LDA predicts that intermetallic Nb₂MoIr in Fm3̄m, cubic has a V/N of 15.6 Å3/atom. r2SCAN-L gives InAl₃Sb₄ (indium aluminum antimonide) in Fmmm, orthorhombic a V/N of 24.8 Å3/atom. r2SCAN predicts that intermetallic Pd₂Pb₃ in P6₃/mmc, hexagonal has a V/N of 24.1 Å3/atom. r2SCAN gives In5Ga3As8 in Pmm2 (Pmm2 order with 54% unlike pairs) a V/N of 26.3 Å3/atom. HSE06 gives Bi₃La₆PSe₂ in C2/m, monoclinic a V/N of 32.0 Å3/atom. r2SCAN+rVV10 predicts that TiZrSe₃Te in Cm, monoclinic (at 1.5 GPa) has a V/N of 24.3 Å3/atom. HSE06+D3 gives C14H14N4O4 in P-1 (+1.5% biaxial strain in the (100) plane) a V/N of 9.6 Å3/atom. As measured, unstrained C14H14N4O4 (P-1) has a volume of 9.93 Å³/atom (298 K, diffraction). r2SCAN gives RaAs2O6 in P-31m a V/N of 14.1 Å3/atom. MACE-MPA-0 (machine-learned potential) gives Ba5BiPO2 in Cm a V/N of 33.5 Å3/atom. r2SCAN gives intermetallic MoCu₃ in P6₃/mmc, hexagonal a V/N of 12.7 Å3/atom. PET-OMat-S (machine-learned potential) predicts that IrO₂ (iridium oxide) in Pa3̄, cubic has a V/N of 10.0 Å3/atom. Experimentally, IrO2 (P42/mnm) has a volume of 10.68 Å³/atom (diffraction). WC predicts that In₂Ga₃As₅ (indium gallium arsenide) in Imm2, orthorhombic (+1% biaxial strain in the (001) plane) has a V/N of 25.6 Å3/atom. PET-OMat-S+D3(BJ) (machine-learned potential) predicts that SeBr₃ in Cm, monoclinic (at 2 GPa) has a V/N of 27.6 Å3/atom. rVV10 predicts that C4H4AlI3N2 in P-1 has a V/N of 19.1 Å3/atom. LAK gives hexagonal La₂O₃ (+2% uniaxial strain along [11-20]) a V/N of 17.0 Å3/atom. Experiment gives unstrained La2O3 (Ia-3) a volume of 18.62 Å³/atom (diffraction). GFN1-xTB (tight binding) gives Al₃InBAs₅ in R3m, rhombohedral a V/N of 20.7 Å3/atom. MACE-MPA-0 (machine-learned potential) predicts that Sc10Sb3As5Te2 in Amm2 has a V/N of 23.2 Å3/atom. r2SCAN+SOC predicts that Nb4Ta3Mo2 in P-3m1 (at 4 GPa) has a V/N of 17.0 Å3/atom. PET-OMat-S (machine-learned potential) predicts that CoPSiO in Pmc2₁, orthorhombic has a V/N of 15.5 Å3/atom. PBEsol predicts that intermetallic Pt₂Fe₅Pd in Imm2, orthorhombic has a V/N of 13.0 Å3/atom. vdW-DF-cx gives KHg₂F₅ (potassium mercury fluoride) in Immm, orthorhombic a V/N of 15.5 Å3/atom. TM gives intermetallic ZrTa₄Mo in Amm2, orthorhombic a V/N of 18.1 Å3/atom. PBEsol gives Sr4Pd2Au in R3m (R3m order with 75% unlike pairs) a V/N of 29.1 Å3/atom. rVV10 gives C₁₆H₂₂O₈ in P1̄, triclinic (at 3 GPa) a V/N of 7.9 Å3/atom. Experimentally, C16H22O8 (P-1) at ambient pressure has a volume of 9.77 Å³/atom (293 K, diffraction).